{"formula": "Fr₂RbH₃", "sg": "I4/mmm", "xc": "PBEsol", "calculated band gap [eV]": 1.88}
{"formula": "Ag₂AuTlTiS₄", "sg": "P4̄2m", "xc": "PBEsol", "polycrystalline shear wave velocity [km/s]": 1.139, "θD from the mean sound velocity [K]": 132.9}
{"formula": "MnAlSi", "sg": "I4/mmm", "case": "on the lattice of MnGaSi", "xc": "HSE12s", "calculated band gap [eV]": 0.00}
{"formula": "w-boron nitride", "sg": "P6₃mc", "case": "uniaxial strain ε = +1.2% along [112̄0]", "xc": "r2SCAN", "mean atomic volume [Å3/atom]": 6.0, "measured": "unstrained BN (F-43m): volume = 5.91 Å³/atom (diffraction)"}
{"formula": "Pt₂Al₃", "sg": "I4/mmm", "xc": "r2SCAN", "remark": "without LO-TO splitting", "maximum zone-center phonon frequency (no LO-TO splitting) [cm^-1]": 421}
{"formula": "Ag₄ZrTe₃S", "sg": "Cm", "xc": "HSE06", "formation energy [eV/atom]": -0.52}
{"formula": "molybdenum diarsenide", "sg": "C2/m", "case": "+1.6% (001) biaxial strain, out-of-plane dimension fixed", "xc": "HISS", "density of states N(E) averaged over approximately EF ± 0.2 eV [states/eV per atom]": 0.169, "strain energy [meV atom⁻¹]": 10.26, "average in-plane stress (σxx + σyy)/2 (tensile > 0) [GPa]": 6.057}
{"formula": "Ca₄SeSF₄", "sg": "C2/m", "xc": "r²SCAN+D3(BJ)-ATM", "remark": "doubtful: it includes the strain energy of another functional's geometry", "formation energy [eV/atom]": -3.50}
{"formula": "Mo₃SSe₄Te", "sg": "Cm", "xc": "PET-OMat-S+D3(BJ) (machine-learned potential)", "lowest ω_opt(Γ) (< 0 if imaginary) [cm^-1]": 86.42}
{"formula": "NaHf2N3", "sg": "P-3m1", "xc": "PET-OMat-S (machine-learned potential)", "lattice thermal conductivity (κxx + κyy + κzz)/3 at 300 K [W/(m K)]": 15.49, "lattice thermal conductivity perpendicular to the c axis at 300 K [W/(m K)]": 20.98, "lattice thermal conductivity in the c direction at 300 K [W/(m K)]": 4.501, "κl,avg (300 K, no isotope scattering) [W/(m K)]": 15.62}
{"formula": "AgPtAs", "sg": "F4̄3m", "xc": "PET-OMat-S (machine-learned potential)", "elastic stiffness coefficient c11 [GPa]": 116.9, "elastic stiffness coefficient c12 [GPa]": 114.4, "elastic stiffness coefficient c44 [GPa]": -12.22}
{"formula": "SnSi7", "sg": "Cm", "xc": "PBEsol", "remark": "without LO-TO splitting", "maximum zone-center phonon frequency (no LO-TO splitting) [cm^-1]": 499}
{"formula": "Y₅LaN₆", "sg": "C2/m", "xc": "r2SCAN", "theoretical density [g/cc]": 6.024, "mean NN distance [Å]": 2.429, "unit cell dimension a [Å]": 6.088, "lattice parameter b [Å]": 10.54, "lattice parameter c [Å]": 6.080, "conventional-cell β [°]": 109.5}
{"formula": "TaNbSi₂As₂", "sg": "P4mm", "xc": "HSE06", "mean atomic volume [Å3/atom]": 15.9}
{"formula": "WFe₃Si₂", "sg": "P4/mmm", "xc": "PET-OMat-S (machine-learned potential)", "mean atomic volume [Å3/atom]": 11.4}
{"formula": "GaBP2", "sg": "P3m1", "case": "+2% uniaxial strain along [1-100]", "xc": "r2SCAN", "unit cell dimension a [Å]": 3.556, "lattice parameter c [Å]": 5.909, "theoretical density [g/cc]": 3.701, "mean NN distance [Å]": 2.084, "shortest B nearest-neighbour distance [Å]": 1.981, "d_max from B to its first coordination shell [Å]": 2.162}